Calculated properties

## In2AlAs2Sb [Imm2], Pb substituting for In (next to 4 As), 1 in 10
PBEsol results
remark: doubtful
substitution energy: 0.98 eV

## BaCdAsF [P4/nmm, tetragonal], (100) slab, 6.6 Å thick layer
rSCAN results
calculated band gap: 0.87 eV

## VNiSi [F-43m]
PBE results
elastic constant C12: 129.9 GPa
elastic constant C44: 86.01 GPa
largest spin moment on one atom: 0.807 μB
Poisson's ratio (Hill average): 0.311
longitudinal speed of sound in a polycrystal: 6.895 km/s
transverse speed of sound in a polycrystal: 3.613 km/s

## rutile VO$_2$, (100) slab, 4.6 Å thick layer
PBE results
surface energy: 0.59 J/m2

## LiBC$_5$ [Amm2, orthorhombic]
PBEsol+D3(BJ) results
density of states within about 0.2 eV of the Fermi level: 0.022 states/eV per atom

## TaReS$_4$ [Pm, monoclinic]
PET-OMat-S+D3(BJ) (machine-learned potential) results
bulk modulus: 65 GPa

## BC8 Ge, substitutional Ga ($\mathrm{Ga_{Ge}}$), substituted fraction x = 1/32
LDA results
substitution energy: -0.07 eV

## Cu$_2$O [Pn-3m, cubic]
PBE results
bulk modulus: 110 GPa
expt.: bulk modulus 105.7 GPa (Cu2O type, 293 K, adiabatic, Hill average from single-crystal elastic constants, ultrasonic pulse)

## ZrSe$_2$ [P2$_1$/c, monoclinic], Nb substitutional on Zr ($\mathrm{Nb_{Zr}}$), 12.5% Nb doping
PBEsol results
remark: doubtful: the moment doesn't fit the electron count, so bands are partly filled on this k-mesh
net spin moment of the cell: 0.852 μB
largest spin moment on one atom: 0.413 μB

## zincblende ZnSe, neutral Zn self-interstitial ($\mathrm{Zn_{i}}$), cell size N$_{atoms}$ = 32
PBEsol results
largest shift of a host atom: 0.103 Å

## PdTa$_2$S$_2$Se$_4$ [Cm, monoclinic], nanosheet, 1 monolayer
PBEsol results
density of states within about 0.2 eV of the Fermi level: 0.145 states/eV per atom

## AuCd [R-3m]
WC results
density of states within about 0.4 eV of the Fermi level: 0.278 states/eV per atom

## TiSi [Fm-3m], (110) surface, 8.9 Å film
PBEsol results
surface energy: 2.18 J/m2

## Si$_2$CGe [R3m, rhombohedral], (11-20) slab, 7.0 Å thick layer
PBE results
calculated band gap: 0.00 eV

## TiNbAlC [P-6m2, hexagonal], (11-20) slab, 4.6 Å thick layer
PET-OMAD-S (machine-learned potential) results
surface energy: 2.66 J/m2

## ordered PbZr$_{0.5}$Ti$_{0.5}$O$_3$ [P4mm, tetragonal], neutral interstitial Li atom ($\mathrm{Li_{i}}$), pure-element reservoirs, 30-atom supercell
PBE results
formation energy: 0.07 eV

## AlSb [F-43m]
PBE results
lattice constant a: 6.218 Å
expt.: a = 6.1 Å (298 K)

## Cs2TeCl6 [Fm-3m], (111) surface, 5.8 Å film
LDA results
ionization energy: 6.22 eV

## wurtzite AlN [P63mc]
PBEsol results
remark: doubtful: it includes the strain energy of another functional's geometry
formation energy: -1.45 eV/atom
expt.: formation enthalpy -318 kJ/mol (hexagonal, 298.15 K)

## Ti$_3$Pt$_3$GeSi$_2$ [P-62m, hexagonal]
PBE results
formation energy: -0.88 eV/atom

## PtSn$_4$ [Ccce, orthorhombic]
PET-OMAD-S (machine-learned potential) results
volume: 23.4 Å³/atom
expt.: volume 23.39 Å³/atom (diffraction)

## CuAl$_7$ [P2/m, monoclinic], Pb substitutional on Al ($\mathrm{Pb_{Al}}$) (site 2 of 5), substituted fraction x = 1/28
PBEsol results
substitution energy: 1.43 eV

## VTiSi$_2$ [Cmmm, orthorhombic], (010) slab, 4.2 Å thick layer
PBEsol results
mean distance to the nearest neighbour: 2.514 Å
distance between the film's outermost nuclei: 2.090 Å
shortest distance between two atoms: 2.498 Å

## Ta$_2$O$_5$ [Pmmn, orthorhombic], (010) slab, 13.1 Å thick layer
PBE results
electron affinity: 4.42 eV
expt.: Ta2O5 (phase not stated): electron affinity 3.2 eV